Compound, Method, Average volume per atom [A^3/atom], expt.
wurtzite gallium(III) nitride, Stillinger-Weber (force field), 11, volume = 11.52 Å³/atom (diffraction)